Simulation summary

- orthorhombic HZO (HfZrO4) in Pmmn, (1 0 0)-oriented surface, 5.4 Å film: DFT (PBE) calculated E_gap 2.61 eV
- rhombohedral MgNiO2 in R-3m, neutral interstitial O (O_i), 28-atom cell, from the pure elements: DFT (PBEsol) formation energy 2.06 eV
- trigonal GeSiSn in P3m1, neutral Sn vacancy (V_Sn) (next to 4 Ge), 24-atom cell, from the pure elements: SCAN (remark: doubtful: it includes the strain energy of another functional's geometry) formation energy 2.65 eV
- MgCdZnTe3 in P3m1, (11-20) surface, 6.8 Å film: DFT (PBE) calculated minimum direct energy gap 1.812 eV
- monoclinic In3NP2 in Pm: DFT (PBEsol) calculated E_gap 0.00 eV
- hexagonal Mg3S4Zn(11-20) surface in P-6m2, 4.2 Å film: MACE-MPA-0 (machine-learned potential) surface formation energy 0.47 J/m2
- cubic cadmium pyrotantalate (Cd2Ta2O7) in Fd-3m, neutral Cd vacancy (V_Cd), 44-atom cell: DFT (PBE) net spin magnetic moment per cell 1.998 μ_B, largest atomic spin magnetic moment 0.532 μ_B
- monoclinic AlAs3Ga4P2 in Cm: DFT (PBEsol) volume per atom 21.7 Å³ per atom
- HfZrC2 in R-3m, P substituting for C, 1 in 14: DFT (PBEsol) substitutional energy 0.12 eV
- tetragonal BaNb2O6Sr in P4/mmm, neutral Nb vacancy (V_Nb), 30-atom cell: DFT (r2SCAN) mean density of states in a window of roughly ±0.4 eV centred on E_F 0.147 states/eV per atom
- monoclinic Co2Ge4NiPd in Pm: DFT (PBE) mean density of states in a window of roughly ±0.4 eV centred on E_F 0.418 states/eV per atom
- MgScPtSi in P63mc, (10-10) surface, 7.5 Å film: DFT (PBEsol) WF 3.34 eV
- orthorhombic CuO2Sr, Ba substituting for Sr (Ba_Sr), 1 in 8: DFT (PBE) mean density of states in a window of roughly ±0.4 eV centred on E_F 0.169 states/eV per atom
- orthorhombic Ge7Si3 in Imm2, neutral Si vacancy (V_Si) (next to 2 Ge and 2 Si), 30-atom cell, Si-rich: PET-OMat-S (machine-learned potential) formation energy 2.85 eV
- tetragonal Co3MoRh3Ti in P4mm: DFT (PBEsol) lattice parameter along the a axis 3.686 Å, lattice parameter c 7.330 Å
- Li3AgCl3Br in I4mm, (100) surface, 10.3 Å film: GLLB-SC calculated E_gap 4.93 eV
- hexagonal Ag2GaSn(11-20) surface in P-6m2, 6.5 Å film: DFT (r2SCAN) (remark: doubtful: it includes the strain energy of another functional's geometry) surface formation energy 0.30 J/m2
- rhombohedral AsIn2P(11-20) surface in R3m, 4.3 Å film: PBE+D3(BJ) E_vac − E_CBM 3.57 eV
- orthorhombic B2GaN3(1 0 0) surface in Imm2, 6.8 Å film: rSCAN E_vac − E_CBM 3.60 eV
- trigonal Hf3Se7TaTe in P3m1, neutral Se vacancy (V_Se) (site 5 of 7), 36-atom cell, from the pure elements: rVV10 formation energy 3.57 eV
- trigonal Ga2SSe in P3m1, 2D slab, 2 layers: HSE06@PBE calculated minimum direct energy gap 2.554 eV
- L12 AuCu3(1 1 1) surface, 4.3 Å film: EAM (force field) surface formation energy 1.32 J/m2
- chalcopyrite AgInSe2 in I-42d, (110) surface, 8.8 Å film: DFT (PBEsol) ionisation energy 5.60 eV
- hexagonal AlCTaTi in P63mc, neutral Ta on the Ti site (Ta_Ti), 32-atom cell, from the pure elements: r2SCAN+D3(BJ)-ATM formation energy 0.47 eV
- NiSi in Pmmn, (010) surface, 9.8 Å film: DFT (PBEsol) ⟨d_NN⟩ 2.311 Å, film thickness (nucleus to nucleus) 8.194 Å, shortest interatomic distance 2.264 Å
- tetragonal tantalum arsenide (TaAs) in I41md, (1 0 0)-oriented surface, 5.2 Å film: hybrid DFT (HSE06) calculated E_gap 0.00 eV
- rock-salt CsF in Fm-3m: DFT-LDA volume per atom 24.4 Å³ per atom; vs expt.: volume = 27.11 Å³/atom (diffraction)
- triclinic GeO8Si2Sn in P1: DFT (PBEsol) D_calc 3.364 g/cc, ⟨d_NN⟩ 1.684 Å, lattice parameter along the a axis 5.035 Å, b-axis length 5.042 Å, lattice parameter c 7.303 Å, average distance between Sn and its 5 nearest neighbours 2.196 Å
- β-silicon nitride(0001) surface, 4.4 Å film: DFT (PBE) ionisation energy 5.84 eV
- monoclinic Cd2HgTe5Zn2 in Cm: DFT (PBE) electron band mass 0.04 m₀
- orthorhombic Al3HfNi3Zr2(0 1 0) surface in Amm2, 11.8 Å film: DFT (PBEsol) ⟨d_NN⟩ 2.524 Å, film thickness (nucleus to nucleus) 10.45 Å, shortest interatomic distance 2.430 Å
- tetragonal magnesium fluoride(0 0 1) surface, 7.5 Å film: PW91 (remark: doubtful: it includes the strain energy of another functional's geometry) surface formation energy 0.97 J/m2